Crystal & Space group & Case & Theory & Result & experiment \\
\hline
Sn$_{3}$Si & Imm2 & external pressure of 1 GPa & r²SCAN & lattice constant a 4.405 Å; lattice constant b 14.49 Å; lattice constant c 7.633 Å; density 5.239 g/cm³; mean distance to the nearest neighbour 2.616 Å; shortest distance from Sn to its first shell of neighbours 2.627 Å & - \\
In$_{2}$GaTeSe$_{2}$ & Cm & - & HSE06+D3 & lattice constant a 21.04 Å; lattice constant b 4.044 Å; lattice constant c 9.028 Å; density 5.241 g/cm³; mean distance to the nearest neighbour 2.622 Å; β of the conventional cell 105.1 ° & - \\
Ag$_{5}$FBr$_{4}$ & I4/mmm & - & r²SCAN & lattice constant a 9.307 Å; lattice constant c 5.474 Å; density 6.149 g/cm³; mean distance to the nearest neighbour 2.592 Å & - \\
rock-salt GaTe & Fm-3m & - & PBEsol & lattice constant a 5.792 Å; density 6.745 g/cm³; mean distance to the nearest neighbour 2.896 Å & GaTe (monoclinic, C2/m): density = 5.44 g/cm³ \\
AuIn$_3$Sr$_4$N$_4$ & I4mm & -1.5% biaxial strain in the (001) plane & r²SCAN & lattice constant a 5.293 Å; lattice constant c 16.88 Å; density 6.656 g/cm³; mean distance to the nearest neighbour 2.258 Å; shortest distance from Au to its first shell of neighbours 2.115 Å; longest distance from Au to its first shell of neighbours 2.115 Å & - \\
C$_{4}$H$_{8}$N$_{3}$O$_{4}$P & P1 & external pressure of 1.5 GPa & HSE06+D3 & lattice constant a 4.500 Å; lattice constant b 6.171 Å; lattice constant c 6.449 Å; density 1.833 g/cm³; mean distance to the nearest neighbour 1.154 Å; shortest distance from P to its first shell of neighbours 1.389 Å & C4H8N3O4P (P1): a = 4.562, b = 6.474, c = 6.593 Å (single crystal, 293 K, single-crystal X-ray diffraction, on the paper's own axes) \\
SrLaAgSTe$_{2}$ & Cmcm & - & r²SCAN & lattice constant a 4.467 Å; lattice constant b 14.65 Å; lattice constant c 10.95 Å; density 5.763 g/cm³; mean distance to the nearest neighbour 2.825 Å & - \\
BaSb$_{3}$ & P2$_{1}$/c & -2.4% equibiaxial strain in (001) & HSE06 & lattice constant a 6.943 Å; lattice constant b 8.047 Å; lattice constant c 10.59 Å; density 5.828 g/cm³; mean distance to the nearest neighbour 2.991 Å; shortest distance from Ba to its first shell of neighbours 3.517 Å & - \\
CaRhAs & P2$_{1}$3 & external pressure of 6 GPa & r²SCAN & lattice constant a 6.241 Å; density 5.953 g/cm³; mean distance to the nearest neighbour 2.539 Å; shortest distance from Ca to its first shell of neighbours 3.011 Å; longest distance from Ca to its first shell of neighbours 3.828 Å; change in volume -5.803 % & - \\
NbMoTi$_{2}$O$_{8}$ & C222 & -4.5% equibiaxial strain in (001) & r²SCAN & lattice constant a 5.246 Å; lattice constant b 9.351 Å; lattice constant c 5.787 Å; density 4.826 g/cm³; mean distance to the nearest neighbour 1.960 Å; shortest distance from Nb to its first shell of neighbours 1.949 Å & - \\
bismuth oxyselenide & I4/mmm & - & HSE06 & lattice constant a 3.875 Å; lattice constant c 12.24 Å; density 9.553 g/cm³; mean distance to the nearest neighbour 2.503 Å; shortest distance from Se to its first shell of neighbours 3.283 Å; longest distance from Se to its first shell of neighbours 3.875 Å & a = 3.88, c = 12.16 Å (tetragonal layered) \\
MoRuCo & P6$_{3}$/mmc & uniaxial [1$\bar{1}$00] strain of +1.5% & r²SCAN & lattice constant a 4.195 Å; lattice constant c 5.214 Å; density 10.81 g/cm³; mean distance to the nearest neighbour 2.469 Å; shortest distance from Ru to its first shell of neighbours 2.607 Å; longest distance from Ru to its first shell of neighbours 2.766 Å & - \\
PtAu5 & P-62m & -2% uniaxial strain along [1-100] & r²SCAN & lattice constant a 4.902 Å; lattice constant c 4.859 Å; density 19.10 g/cm³; mean distance to the nearest neighbour 2.799 Å; shortest distance from Au to its first shell of neighbours 2.771 Å; longest distance from Au to its first shell of neighbours 2.946 Å & - \\
ZrRu5Si4 & P4/mmm & - & r²SCAN & lattice constant a 2.943 Å; lattice constant c 15.38 Å; density 8.835 g/cm³; mean distance to the nearest neighbour 2.526 Å; shortest distance from Zr to its first shell of neighbours 2.861 Å; longest distance from Zr to its first shell of neighbours 3.265 Å & - \\
IrGa$_{4}$Al & I4/mcm & -3.6% equibiaxial strain in (001) & r²SCAN & lattice constant a 6.205 Å; lattice constant c 9.890 Å; density 8.689 g/cm³; mean distance to the nearest neighbour 2.554 Å; shortest distance from Ir to its first shell of neighbours 2.472 Å; longest distance from Ir to its first shell of neighbours 2.612 Å & - \\
C$_{2}$H$_{12}$F$_{6}$N$_{6}$Ti & C2/m & - & HSE06+D3 & lattice constant a 12.82 Å; lattice constant b 7.346 Å; lattice constant c 6.047 Å; density 1.811 g/cm³; mean distance to the nearest neighbour 1.253 Å; β of the conventional cell 114.7 ° & - \\
FeCo$_{2}$Ni$_{9}$ & P4/mmm & external pressure of 2 GPa & PBEsol & lattice constant a 3.459 Å; lattice constant c 10.38 Å; density 9.385 g/cm³; mean distance to the nearest neighbour 2.441 Å; shortest distance from Co to its first shell of neighbours 2.436 Å; longest distance from Co to its first shell of neighbours 2.449 Å & - \\
Y$_{4}$Si$_{5}$Ge & C2/m & uniaxial [001] strain of -1% & r²SCAN & lattice constant a 7.249 Å; lattice constant b 8.469 Å; lattice constant c 7.154 Å; density 4.684 g/cm³; mean distance to the nearest neighbour 2.672 Å; shortest distance from Si to its first shell of neighbours 2.397 Å & - \\
AlSe2 & P1 & - & r2SCAN+D3(BJ) & lattice constant a 3.842 Å; lattice constant b 6.008 Å; lattice constant c 6.899 Å; density 4.151 g/cm³; mean distance to the nearest neighbour 2.371 Å; shortest distance from Al to another atom 2.317 Å & - \\
In$_{4}$NPBi$_{2}$ & P3m1 & external pressure of 4 GPa & PBEsol & lattice constant a 3.442 Å; lattice constant c 18.32 Å; density 8.150 g/cm³; mean distance to the nearest neighbour 2.553 Å; shortest distance from In to its first shell of neighbours 2.121 Å; longest distance from In to its first shell of neighbours 3.442 Å & - \\
Fe4Pt4Ni & I4/mmm & - & PBEsol & lattice constant a 8.058 Å; lattice constant c 3.642 Å; density 14.92 g/cm³; mean distance to the nearest neighbour 2.610 Å; shortest distance from Fe to its first shell of neighbours 2.596 Å; longest distance from Fe to its first shell of neighbours 2.721 Å & - \\
CsMg$_{3}$ZnPAs$_{2}$ & Pmm2 & -0.5% equibiaxial strain in (010) & r²SCAN & lattice constant a 4.254 Å; lattice constant b 4.436 Å; lattice constant c 10.63 Å; density 3.741 g/cm³; mean distance to the nearest neighbour 2.725 Å; shortest distance from Zn to its first shell of neighbours 2.483 Å & - \\
FeRhAu & P4/nmm & - & PBEsol & lattice constant a 2.723 Å; lattice constant c 11.39 Å; density 13.98 g/cm³; mean distance to the nearest neighbour 2.618 Å & - \\
B-tantala & C2/c & uniaxial [100] strain of -1.5% & HSE06 & lattice constant a 12.63 Å; lattice constant b 4.897 Å; lattice constant c 5.555 Å; density 8.780 g/cm³; mean distance to the nearest neighbour 1.885 Å; shortest distance from Ta to its first shell of neighbours 1.830 Å & Ta2O5 (C2/c): a = 12.785, b = 4.854, c = 5.528 Å (X-ray powder diffraction, on the paper's own axes); unstrained Ta2O5 (rhombic): density = 8.2 g/cm³ \\
Hf$_{3}$ZrC$_{2}$ & R$\bar{3}$m & - & r²SCAN & lattice constant a 6.586 Å; lattice constant c 15.82 Å; density 10.91 g/cm³; mean distance to the nearest neighbour 2.266 Å & - \\
Fe$_{12}$GaGe$_{3}$ & Imm2 & spin-polarized, FM & PBEsol & lattice constant a 5.068 Å; lattice constant b 8.264 Å; lattice constant c 8.776 Å; density 8.653 g/cm³; mean distance to the nearest neighbour 2.475 Å & - \\
D022 vanadium trialuminide & - & - & r²SCAN & lattice constant a 3.742 Å; lattice constant c 8.236 Å; density 3.798 g/cm³; mean distance to the nearest neighbour 2.646 Å; shortest distance from Al to its first shell of neighbours 2.646 Å; longest distance from Al to its first shell of neighbours 2.782 Å & a = 3.78, c = 8.321 Å (diffraction) \\
K2NiF4-type Ca2SiO4 & I4/mmm & - & PBEsol & lattice constant a 3.569 Å; lattice constant c 11.61 Å; density 3.870 g/cm³; mean distance to the nearest neighbour 1.937 Å & a = 3.564, c = 11.66 Å (α_HP); Ca2SiO4 (monoclinic (belite), P21/c): density = 3.28 g/cm³ \\
Pb$_{2}$TiBiSe$_{6}$ & R$\bar{3}$ & - & r²SCAN & lattice constant a 7.324 Å; lattice constant c 18.45 Å; density 6.654 g/cm³; mean distance to the nearest neighbour 2.690 Å; shortest distance from Ti to its first shell of neighbours 2.563 Å; longest distance from Ti to its first shell of neighbours 2.563 Å & - \\
Ba$_{3}$SnF$_{2}$ & Cmcm & external pressure of 1 GPa & r²SCAN & lattice constant a 10.00 Å; lattice constant b 13.27 Å; lattice constant c 5.806 Å; density 4.902 g/cm³; mean distance to the nearest neighbour 2.777 Å; mean distance from the Ba site to its first shell of neighbours 2.596 Å & - \\
NbRhAu & I4mm & - & r²SCAN & lattice constant a 3.374 Å; lattice constant c 8.648 Å; density 13.25 g/cm³; mean distance to the nearest neighbour 2.716 Å & - \\
Bi2SbGaS6 & R3m & at 6 GPa & r2SCAN+D3(BJ) & lattice constant a 3.774 Å; lattice constant c 51.56 Å; density 6.282 g/cm³; mean distance to the nearest neighbour 2.618 Å; shortest distance from Ga to its first shell of neighbours 2.400 Å; longest distance from Ga to its first shell of neighbours 2.664 Å & - \\